Crystal & Symmetry & System & lab value & Functional & Remark & Result \\
\hline
IrBaCsH$_{6}$ & #216 & nickel incorporated on the iridium sublattice, 1-in-8 replacement & - & HSE06+SOC & - & computed width of the largest electronic gap close to E$_{F}$ 2.356 eV; total magnetic moment per cell 0.996 Bohr magnetons; maximum local spin moment 0.420 Bohr magnetons; largest absolute orbital contribution to an atom's magnetic moment 0.009 Bohr magnetons \\
PdZrGe & #36 & - & - & PET-OMAD-S (machine-learned potential) & - & mean atomic volume 17.3 Å³ per atom \\
Zn$_{2}$CuRh$_{3}$ & #65 & - & - & r²SCAN+SOC & - & electronic density of states near the Fermi level (within about 0.4 eV) 1.075 states/eV per atom \\
fergusonite LaNbO4 & C2/c & - & optical gap 4.35 eV (from a fit that allows for excitons, at an unstated temperature, by diffuse reflectance, on a powder) & CAM-B3LYP & doubtful: this method may have relaxed the cell to another structure than the given one & computed width of the largest electronic gap close to E$_{F}$ 9.065 eV; computed energy gap between occupied and unoccupied states 9.065 eV \\
CoCrVNb & #139 & - & - & DFT (PBEsol) & - & magnetic moment 0.21 Bohr magnetons per atom \\
Ag$_{3}$P$_{11}$ & #8 & - & - & LC-ωPBE & - & computed width of the largest electronic gap close to E$_{F}$ 5.833 eV; computed energy gap between occupied and unoccupied states 5.833 eV \\
ordered GaP$_{0.625}$As$_{0.375}$ & #156 & germanium incorporated on the gallium sublattice (site 2 of 8), 1-in-24 replacement & - & OFR2 & doubtful: it includes the strain energy of another functional's geometry & substitutional energy 1.65 eV \\
SnPd$_{8}$As$_{2}$ & #2 & (100) surface, film 4.5 angstroms in thickness & - & DFT (PBEsol) & - & E$_{vac}$ − E$_{F}$ 4.76 eV \\
Sr3Bi2 & R-3c & - & - & DFT (PBEsol) & - & elastic stiffness coefficient c$_{33}$ 24.02 GPa; elastic stiffness coefficient c$_{44}$ 8.88 GPa; Poisson's ratio (Voigt–Reuss–Hill average) 0.354; longitudinal wave speed c$_{L}$ in a polycrystal 2.606 km s⁻¹; polycrystalline shear wave velocity 1.238 km s⁻¹; Debye temperature Θ$_{D}$ from the average sound velocity 116.8 K \\
ordered AlP$_{0.4}$Sb$_{0.6}$ & #44 & neutral antimony vacancy defect (site 1 of 2), 30-atom supercell & - & hybrid DFT (HSE06) & - & computed width of the largest electronic gap close to E$_{F}$ 0.380 eV; computed energy gap between occupied and unoccupied states 0.380 eV; total magnetic moment per cell 1 Bohr magnetons; maximum local spin moment 0.212 Bohr magnetons \\
Hg$_{4}$BeMgS$_{6}$ & #8 & - & - & TPSS & - & mean atomic volume 23.6 Å³ per atom \\
Zr2VCN2 & P3m1 & neutral N vacancy (next to 6 Zr), 24-atom cell, from the pure elements & - & OFR2 & doubtful: it includes the strain energy of another functional's geometry & E$_{form}$ 3.49 eV \\
PtRh$_{2}$Mg$_{5}$ & #55 & neutral rhodium-on-platinum antisite defect, 32-atom simulation cell, with respect to the elemental phases & - & rev-vdW-DF2 & doubtful: it includes the strain energy of another functional's geometry & E$_{form}$ 0.77 eV \\
Zn$_{2}$Hg$_{2}$Cd$_{3}$S$_{7}$ & #8 & bismuth incorporated on the mercury sublattice (site 1 of 2), 1-in-6 replacement & - & DFT (PBEsol) & - & substitutional energy 1.06 eV \\
Ru3NiAl4 & Pmmm & Co substituting for Ni, 25% Co & - & r²SCAN+rVV10 & - & electronic density of states near the Fermi level (within about 0.4 eV) 0.588 states/eV per atom \\
CuRh$_{2}$ & #164 & neutral copper vacancy defect, 27-atom simulation cell, Rh-rich chemical potentials & - & hybrid DFT (HSE06) & doubtful: it includes the strain energy of another functional's geometry & E$_{form}$ 1.84 eV \\
Pd6Cu2Ge & C2/m & (001) surface, 15.4 Å film & - & hybrid DFT (HSE06) & - & computed energy gap 0.00 eV \\
Ga$_{2}$Si$_{2}$O$_{7}$ & #12 & (110) surface, film 4.8 angstroms in thickness & - & hybrid DFT (HSE06) & - & EA 4.05 eV \\
ZnRhRuTi & - & slab model of the (110) surface, approximately 9 Å thick & - & DFT (r2SCAN) & - & electronic density of states near the Fermi level (within about 0.2 eV) 0.585 states/eV per atom \\
D03 Mg3Y & Fm-3m & neutral Y vacancy, 32-atom cell & - & DFT-LDA & - & electronic density of states near the Fermi level (within about 0.4 eV) 0.531 states/eV per atom \\
AlCr & #74 & - & - & hybrid DFT (HSE06) & doubtful: it includes the strain energy of another functional's geometry & heat of formation 0.41 eV per atom \\
Fe6CoPd5 & Immm & (001) surface, 5.6 Å film & - & DFT (r2SCAN) & - & surface formation energy 1.83 J m-2 \\
Y2IrNiAl & Imm2 & neutral Ir vacancy, 30-atom cell & - & HISS & - & electronic density of states near the Fermi level (within about 0.4 eV) 0.522 states/eV per atom \\
Sn$_{2}$Ni$_{4}$LuLa$_{3}$ & #38 & - & - & PET-OMat-S (machine-learned potential) & - & mean atomic volume 21.6 Å³ per atom \\